Calculated properties

DFT-PBEsol predicts that CaAl$_{2}$O$_{4}$ (P2$_{1}$/m) (-1.6% biaxial strain in the (001) plane) has an atomic volume of 10.1 Å^3/atom. Measurements on unstrained CaAl2O4 (P21/c) find a volume of 12.73 Å³/atom (diffraction).